Computed values

## orthorhombic BaSrTi2O6 (BST 50/50) (Pmm2)
DFT-HSE06 results
theoretical band gap: 3.47 eV
lab value: Ba0.5Sr0.5TiO3 (alloy, Pm-3m): optical gap 3.05 eV (film, spin-coated at 5500 rpm on Si, annealed at 850 C, Tauc plot from reflectance)

## trigonal GeBi4Te7 (P-3m1)
HSE06@PBE results
theoretical band gap: 0.68 eV
lab value: band gap 0.17 eV (layered, alternating Bi2Te3 quintuple and GeBi2Te4 septuple layers, PbBi4Te7 type, single crystal, 23 K, ARPES)

## tetragonal Cs2CdF2Cl2 (P4/mmm)
r2SCAN+D3(BJ) results
theoretical band gap: 4.07 eV

## NbReS4, sheet
HSE06@PBE results
theoretical band gap: 1.69 eV

## tetragonal BaSrHf2O6 (P4/mmm)
DFT-PBE results
theoretical band gap: 3.67 eV

## KNbO3 (Pm-3m)
HSE06+D3(BJ) results
theoretical band gap: 2.84 eV

## In2AlAs3 (P3m1)
GW (G0W0@PBE) results
theoretical band gap: 0.67 eV

## monoclinic HfS3 (hafnium trisulphide) (P21/m), +3% (001) biaxial strain
r2SCAN+rVV10 results
theoretical band gap: 1.54 eV
lab value: unstrained HfS3 (ZrSe3 type, P21/m): optical gap 1.95 eV (diffuse reflectance spectroscopy)